Computed values

ZrS₂ in P3̄m1, no. 164; HSE06+D3; calculated minimum direct band gap 2.21 eV; calculated band gap including spin-orbit coupling 1.37 eV; density 4.02 g/cm3; signed distance to the hull of all other phases (positive above) -48 meV per atom; vs experiment: band gap 1.82 eV, density 3.87 g/cm³ (C6 (CdI2 type), 298 K)
CsLaSe₂ in R3̄m, no. 166; HSE06; calculated minimum direct band gap 3.28 eV
BaGa2SiSe6 in P1; HSEsol; calculated minimum direct band gap 3.15 eV; density 5.00 g/cm3; signed distance to the hull of all other phases (positive above) 3 meV per atom; vs experiment: BaGa2SiSe6 (alloy, R3): band gap 2.88 eV; BaGa2SiSe6 (trigonal, R3): density 4.984 g/cm³ (calculated from X-ray cell)
AgInTeSe in Cc, no. 9; HSE06; calculated minimum direct band gap 0.92 eV; calculated band gap including spin-orbit coupling 0.78 eV
CaAl₂O₄ in P2₁/m, no. 11; HSE06; calculated minimum direct band gap 6.91 eV
Cd4Te3Se in Pmm2; HSE06; calculated minimum direct band gap 1.39 eV; calculated band gap including spin-orbit coupling 1.15 eV
BaCu₂O₂ in I4₁/amd, no. 141; HSE06; calculated minimum direct band gap 2.58 eV
Li₄ZrO₄ in Cmcm, no. 63; HSE06; calculated minimum direct band gap 6.34 eV
SrZn2O3 in Cmc21; HSEsol; calculated minimum direct band gap 3.29 eV; calculated band gap including spin-orbit coupling 3.28 eV; density 5.33 g/cm3; signed distance to the hull of all other phases (positive above) 20 meV per atom
BiScTe₃ in R3m, no. 160; HSE06; calculated minimum direct band gap 1.55 eV; density 6.42 g/cm3; signed distance to the hull of all other phases (positive above) 27 meV per atom
WSeS in P3̄m1, no. 164; HSE06; calculated minimum direct band gap 2.10 eV; vs experiment: WSeS (alloy, P63/mmc): optical gap 1.77 eV (1 layer, micro-photoluminescence peak)
ordered ZnSe₀.₈S₀.₂ in R3m, no. 160; HSE06; calculated minimum direct band gap 2.37 eV; calculated band gap including spin-orbit coupling 2.23 eV; density 4.97 g/cm3; signed distance to the hull of all other phases (positive above) 8 meV per atom; vs experiment: ZnSe0.8S0.2 (P63mc): band gap 2.84 eV (nanostructure, UV-vis absorption edge)
KNbSe2 in P63/mmc; HSE06; calculated minimum direct band gap 1.43 eV
ordered Mg₀.₅Hg₀.₅Te in I4̄2d, no. 122; r2SCANh; calculated minimum direct band gap 1.70 eV; calculated band gap including spin-orbit coupling 1.44 eV; density 5.78 g/cm3; signed distance to the hull of all other phases (positive above) 11 meV per atom
Rb₄As₃ in Cmcm, no. 63; r2SCAN+rVV10; calculated minimum direct band gap 0.31 eV
Pr₃O₄Br in Cmcm, no. 63; HSE06 (remark: 4f levels left out); calculated minimum direct band gap 5.24 eV
Cs₆PbSe₄ in P6₃mc, no. 186; HSE06; calculated minimum direct band gap 2.41 eV; calculated band gap including spin-orbit coupling 2.26 eV
Cs₂Li₂GeO₄ in P1̄, no. 2; HSE06; calculated minimum direct band gap 5.42 eV
CdGa₄As₄S in R3m, no. 160; HSE06; calculated minimum direct band gap 1.18 eV; density 5.13 g/cm3; signed distance to the hull of all other phases (positive above) 9 meV per atom
Cd2GeSiP4 in I-4; HSE06; calculated minimum direct band gap 2.08 eV
CaBi₄O₉ in P2/c, no. 13; HSE06; calculated minimum direct band gap 2.38 eV
InGeSe₃ in R3̄, no. 148; HSE06; calculated minimum direct band gap 1.81 eV
columbite MnNb₂O₆; r2SCAN+U; calculated minimum direct band gap 2.77 eV
CaLaMgTaO6 in P21; HSE06; calculated minimum direct band gap 6.05 eV
AgIn2AsTe2 in I-4m2; HSE06; calculated minimum direct band gap 0.47 eV
AgGaGeSe₄ in I4̄, no. 82; r2SCANh; calculated minimum direct band gap 2.31 eV; calculated band gap including spin-orbit coupling 2.20 eV; density 5.28 g/cm3; signed distance to the hull of all other phases (positive above) -4 meV per atom; vs experiment: Ag0.5Ga0.5Ge0.5Se2 (alloy, I-42d): band gap 1.85 eV (optical absorption), band gap 2.01 eV (UV-Vis diffuse reflectance); AgGaGeSe4 (tetragonal, I-42d): density 5.389 g/cm³ (calculated from X-ray cell)
MgSiF₆ in R3̄, no. 148; HSE06; calculated minimum direct band gap 10.41 eV
In4As3P in Pmm2; HSE06; calculated minimum direct band gap 0.64 eV
ordered CuGaSe₀.₅S₁.₅ in C2, no. 5; HSE06; calculated minimum direct band gap 1.93 eV; vs experiment: CuGaSe0.5S1.5 (alloy, I-42d): optical gap 2.14 eV (absorption)
Si(CN₂)₂ in Pn3̄m, no. 224; r2SCAN; calculated minimum direct band gap 4.83 eV
ordered Hg₀.₄Cd₀.₄Zn₀.₂Te in I4̄m2, no. 119; HSE06; calculated minimum direct band gap 0.88 eV
Sr₃Ga₂P₄ in C2/c, no. 15; HSE06; calculated minimum direct band gap 1.88 eV; calculated band gap including spin-orbit coupling 1.78 eV